Computed values

Calculations on Hf2GeN2I4 (Pm) with r2SCAN+D4 yield a volume of 28.2 Å³/atom.
Calculations on ordered Cr2Se1.5S1.5 (R3) with r2SCAN meta-GGA yield a density of 4.78 g/cm³, an energy above competing phases of 13 meV/atom and a cohesive energy of 3.97 eV/atom.
With r2SCAN meta-GGA, we obtain for Pt2PdMg2Na (P4/mmm) a phonon-limited resistivity at 300 K along the best direction of 3.49 μΩ cm, a ratio of the highest to the lowest resistivity by direction of 2.33, a phonon-limited resistivity at 77 K by Ziman's formula in r2SCAN of 0.89 μΩ cm, a rise of the phonon-limited resistivity with temperature at 300 K in r2SCAN of 0.349 % per K, a Drude lifetime of the electrons at 300 K in r2SCAN of 25.4 fs and a plasma energy in r2SCAN of 6.69 eV.
Experimentally, TiSb (P63/mmc) has a volume of 22.91 Å³/atom (diffraction). With r2SCAN+rVV10, we obtain for NiAs-type titanium monoantimonide a volume of 21.8 Å³/atom.